chalcostibite copper antimony disulfide (-0.8% biaxial strain parallel to (001)) was studied in r2SCAN meta-GGA (remark: without LO-TO splitting), where its highest-frequency Γ mode without LO–TO splitting equals 345 1/cm. In the lab, CuSbS2 (chalcostibite, Pnma) shows a highest zone-centre phonon of 335 cm⁻¹ (film, Raman).

ordered PbS0.5Se0.5 (No. 12) (-3% biaxial strain parallel to (001)) was studied in r2SCAN meta-GGA, where its longest S–neighbour distance in the first coordination sphere equals 3.028 angstrom and its strain along the (001) plane normal equals 2.339 %.

monoclinic copper germanium sulfide (No. 9) was studied in optB88-vdW, where its calculated bandgap equals 0.20 eV. In experiments on it, the band gap is 1.59 eV (exciton photoluminescence).

TlBiCl6 (No. 149) was studied in vdW-DF, where its calculated bandgap equals 1.39 eV.

Within DFT (PBEsol), scandium tantalate (ScTaO4) (No. 88) is found to have a reciprocal of the direction-averaged inverse hole effective mass of 1.615 mₑ.

Within MACE-MPA-0 (machine-learned potential), ErWO4 (No. 65) is found to have a lowest optical phonon frequency at Γ (imaginary shown as negative) of 81.08 1/cm.

Within r2SCAN meta-GGA, Ta2Ni2Ga (No. 65) is found to have an enthalpy of formation of -0.27 eV/atom.

Within HISS, CGe2Si5 (No. 121) (+0.75% shear deformation between [110] and [001]) is found to have a calculated bandgap of 1.04 eV.

NaAuS (No. 63) was studied in PET-OMat-S (machine-learned potential) (remark: without LO-TO splitting), where its highest-frequency Γ mode without LO–TO splitting equals 352 1/cm.

Within r2SCAN+D3(BJ), YFI2 (No. 194) (-1.5% biaxial strain parallel to (11-20)) is found to have a lowest optical phonon frequency at Γ (imaginary shown as negative) of 17.59 1/cm.

Cs2SnCl3Br (No. 107) was studied in DFT-LDA, where its enthalpy of formation equals -1.75 eV/atom.

Sc2MoAl3 (No. 166) was studied in SCAN (remark: doubtful: it includes the strain energy of another functional's geometry), where its enthalpy of formation equals -0.45 eV/atom.

Pd3Zn (No. 47) (same cell size and shape as Rh3Zn) was studied in vdW-DF-cx (remark: doubtful: the average over energy may be far from the value at the Fermi level itself, and can even change the other way), where its density of states within about 0.2 eV of the Fermi energy equals 0.809 states/eV per atom.

Within HISS, MgHf3C4 (Pm-3m) (remark: without LO-TO splitting) is found to have a highest-frequency Γ mode without LO–TO splitting of 583 1/cm.

Within rVV10, HOF (No. 19) (at a pressure of 1 GPa) is found to have a lowest optical phonon frequency at Γ (imaginary shown as negative) of 85.37 1/cm.

Within r2SCAN+D3(BJ), BiSc3Se6 (No. 6) is found to have a lowest optical phonon frequency at Γ (imaginary shown as negative) of 52.88 1/cm.